Ni3Sn-type LaAl3 (P63/mmc) / DFT-PBE / formation energy per atom -0.4 eV/atom; vs expt.: formation enthalpy = -176 kJ/mol (powder, direct calorimetry)
clathrate-I Ba4Au3Ge20 / SCAN / formation energy per atom -0.4 eV/atom